Calculated properties

| crystal | space group | system | theory | result | lab value |
|---|---|---|---|---|---|
| CsCaI₂Br | Pmmm | -1% biaxial strain in the (001) plane | DFT-PBEsol | a-axis length 4.426 angstrom; unit cell dimension b 5.492 angstrom; unit cell dimension c 8.295 angstrom; volumetric mass density 4.173 g/cm^3; average nearest-neighbour interatomic distance 3.155 angstrom; shortest Br–X distance (X in the first shell) 2.746 angstrom | CsCaI2Br (phase not stated): density 3.9 g/cm³ (single crystal, Eu-doped) |
| Eu₄Ir₇As₆ | Im-3m | - | PBE+U | a-axis length 8.577 angstrom | - |
| TiMo3N4 | P2/m | +0.8% biaxial strain in the (001) plane | DFT (r2SCAN) | a-axis length 4.973 angstrom; unit cell dimension b 2.880 angstrom; unit cell dimension c 5.600 angstrom; volumetric mass density 8.113 g/cm^3; average nearest-neighbour interatomic distance 2.156 angstrom; shortest Mo–X distance (X in the first shell) 2.159 angstrom | - |
| ordered HfS₁.₅Se₀.₅ | - | ultrathin sheet, +3% uniaxial strain in its plane, at right angles to a shortest lattice vector | DFT-PBE | a-axis length 3.656 angstrom; unit cell dimension b 6.549 angstrom; average nearest-neighbour interatomic distance 2.573 angstrom; distance between the outermost atomic planes 3.020 angstrom; shortest S–X distance (X in the first shell) 2.544 angstrom; maximum distance from S to its first-shell neighbors 2.583 angstrom | - |
| LaNdO₃ | P3m1 | +0.8% biaxial strain in the (0001) plane | DFT (LDA) | a-axis length 3.835 angstrom; unit cell dimension c 5.863 angstrom; volumetric mass density 7.362 g/cm^3; average nearest-neighbour interatomic distance 2.351 angstrom; shortest O–X distance (X in the first shell) 2.273 angstrom; maximum distance from O to its first-shell neighbors 3.050 angstrom | - |
| Pr₂Mn₂In | Cmce | - | DFT-PBE | a-axis length 5.856 angstrom; unit cell dimension b 10.20 angstrom; unit cell dimension c 8.303 angstrom | - |
| HfSSe | P3m1 | - | PBE+D3(BJ) | a-axis length 3.660 angstrom; unit cell dimension c 5.913 angstrom; volumetric mass density 7.009 g/cm^3; average nearest-neighbour interatomic distance 2.583 angstrom; shortest Hf–X distance (X in the first shell) 2.540 angstrom; maximum distance from Hf to its first-shell neighbors 2.671 angstrom | - |
| Ga3AlN4 | P3m1 | +1.6% uniaxial strain along [0001] | DFT-PBEsol | a-axis length 3.154 angstrom; unit cell dimension c 10.45 angstrom; volumetric mass density 5.390 g/cm^3; average nearest-neighbour interatomic distance 1.931 angstrom; shortest Ga–X distance (X in the first shell) 1.940 angstrom; maximum distance from Ga to its first-shell neighbors 1.976 angstrom | - |
| ordered ZnS₀.₅Se₀.₅ | P-4m2 | - | DFT-PBE | a-axis length 3.954 angstrom; unit cell dimension c 5.588 angstrom; volumetric mass density 4.596 g/cm^3; average nearest-neighbour interatomic distance 2.400 angstrom; shortest Se–X distance (X in the first shell) 2.464 angstrom; maximum distance from Se to its first-shell neighbors 2.464 angstrom | - |
| AlBN2 | P-6m2 | - | PBE+D3(BJ) | a-axis length 2.868 angstrom; unit cell dimension c 6.828 angstrom; volumetric mass density 2.246 g/cm^3; average nearest-neighbour interatomic distance 1.656 angstrom | - |
| rutile IrO₂ | - | +1% uniaxial strain along [001] | DFT-PBE | a-axis length 4.525 angstrom; unit cell dimension c 3.222 angstrom; volumetric mass density 11.29 g/cm^3; average nearest-neighbour interatomic distance 1.981 angstrom; shortest O–X distance (X in the first shell) 1.981 angstrom; maximum distance from O to its first-shell neighbors 2.020 angstrom | unstrained IrO2 (P42/mnm): density 11.7 g/cm³; unstrained IrO2 (rutile, P42/mnm): a = 4.49, c = 3.14 Å |
| CsAu₃Se₂ | P-3m1 | - | DFT-PBEsol | a-axis length 6.154 angstrom; unit cell dimension c 5.415 angstrom; volumetric mass density 8.245 g/cm^3; average nearest-neighbour interatomic distance 2.655 angstrom; shortest Au–X distance (X in the first shell) 2.446 angstrom; maximum distance from Au to its first-shell neighbors 2.446 angstrom | a = 6.281 Å (single crystal, single-crystal diffraction) |
| CaZnFe₄O₈ | R3m | - | DFT-PBE | a-axis length 5.945 angstrom; unit cell dimension c 15.48 angstrom; volumetric mass density 4.802 g/cm^3; average nearest-neighbour interatomic distance 1.971 angstrom | - |
| Cd₂SnZnO₄ | Pmm2 | -1.5% uniaxial strain along [001] | PBE+D3(BJ) | a-axis length 3.579 angstrom; unit cell dimension b 7.467 angstrom; unit cell dimension c 4.641 angstrom; volumetric mass density 6.332 g/cm^3; average nearest-neighbour interatomic distance 2.068 angstrom; shortest Cd–X distance (X in the first shell) 2.157 angstrom | - |
| Mg₂PtPb | P6₃/mmc | at 1 GPa | DFT-PBEsol | a-axis length 4.710 angstrom; unit cell dimension c 8.384 angstrom; volumetric mass density 9.298 g/cm^3; average nearest-neighbour interatomic distance 2.715 angstrom; shortest Mg–X distance (X in the first shell) 2.714 angstrom; maximum distance from Mg to its first-shell neighbors 3.095 angstrom | - |
| Mo₂AlCu | Pmm2 | at 8 GPa | DFT-PBEsol | a-axis length 2.652 angstrom; unit cell dimension b 4.352 angstrom; unit cell dimension c 4.762 angstrom; volumetric mass density 8.533 g/cm^3; average nearest-neighbour interatomic distance 2.570 angstrom; ⟨dNN⟩ (Al site, 12-fold coordination) 2.693 angstrom | - |
| TiSnS₄ | Imma | +1% uniaxial strain along [010] | DFT-PBE | a-axis length 6.980 angstrom; unit cell dimension b 7.510 angstrom; unit cell dimension c 10.33 angstrom; volumetric mass density 3.616 g/cm^3; average nearest-neighbour interatomic distance 2.482 angstrom; shortest Ti–X distance (X in the first shell) 2.444 angstrom | - |
| GeSi₂O₆ | C222 | +1.2% biaxial strain in the (100) plane | DFT-PBEsol | a-axis length 5.083 angstrom; unit cell dimension b 9.157 angstrom; unit cell dimension c 5.737 angstrom; volumetric mass density 2.796 g/cm^3; average nearest-neighbour interatomic distance 1.634 angstrom; shortest Ge–X distance (X in the first shell) 1.736 angstrom | - |
| Pb3S2Se | Immm | - | DFT-PBEsol | a-axis length 4.218 angstrom; unit cell dimension b 5.976 angstrom; unit cell dimension c 12.66 angstrom; volumetric mass density 7.959 g/cm^3; average nearest-neighbour interatomic distance 2.954 angstrom | - |
| ordered Mo₀.₂₅W₀.₇₅S₂ | R3m | -2.25% biaxial strain in the (0001) plane | PBE+D3(BJ) | a-axis length 6.171 angstrom; unit cell dimension c 18.28 angstrom; volumetric mass density 7.471 g/cm^3; average nearest-neighbour interatomic distance 2.391 angstrom; shortest S–X distance (X in the first shell) 2.390 angstrom; maximum distance from S to its first-shell neighbors 2.396 angstrom | - |
| Ta₃SbO₁₀ | Pm | - | DFT-PBEsol | a-axis length 5.292 angstrom; unit cell dimension b 3.536 angstrom; unit cell dimension c 12.41 angstrom; volumetric mass density 5.894 g/cm^3; average nearest-neighbour interatomic distance 1.880 angstrom; β (conventional cell) 90.23 ° | - |
| InGaAl₄N₆ | P3m1 | - | DFT-PBEsol | a-axis length 3.186 angstrom; unit cell dimension c 15.56 angstrom; volumetric mass density 4.571 g/cm^3; average nearest-neighbour interatomic distance 1.914 angstrom; shortest Al–X distance (X in the first shell) 1.874 angstrom; maximum distance from Al to its first-shell neighbors 1.928 angstrom | - |
| Ag₃In₃SnSb | Pm | -2.4% biaxial strain in the (010) plane | DFT (r2SCAN) | a-axis length 5.530 angstrom; unit cell dimension b 4.698 angstrom; unit cell dimension c 7.261 angstrom; volumetric mass density 7.998 g/cm^3; average nearest-neighbour interatomic distance 2.808 angstrom; shortest Sb–X distance (X in the first shell) 2.774 angstrom | - |
| BaMn₂P₂O₈ | P-3 | - | PBE+U | a-axis length 5.428 angstrom; unit cell dimension c 8.412 angstrom | - |